orthorhombic Tm2Te5 (Cmcm) by r²SCAN+rVV10 => cell volume per atom 28.7 A^3/atom
orthorhombic In5As3Se3 (Pmm2) by r²SCAN => cell volume per atom 29.7 A^3/atom
hexagonal NaSnN (P6_3mc) by r²SCAN+rVV10 => cell volume per atom 17.2 A^3/atom; vs experimental value: volume = 17.44 Å³/atom (220 K, diffraction)
tetragonal LiCuGa2Te4 (I-4) by HSE06+D3 => cell volume per atom 26.9 A^3/atom
monoclinic Sc5Se6 (C2/m) by r²SCAN+rVV10 => cell volume per atom 21.5 A^3/atom
rhombohedral Zn5TeSe4 (R3m) by r²SCAN => cell volume per atom 23.9 A^3/atom
tetragonal Tb2OsAl4Si2 (I4/mmm) by r²SCAN => cell volume per atom 19.0 A^3/atom
tetragonal Ti2ZnAl (P4/mmm) by GGA-PBEsol => cell volume per atom 15.3 A^3/atom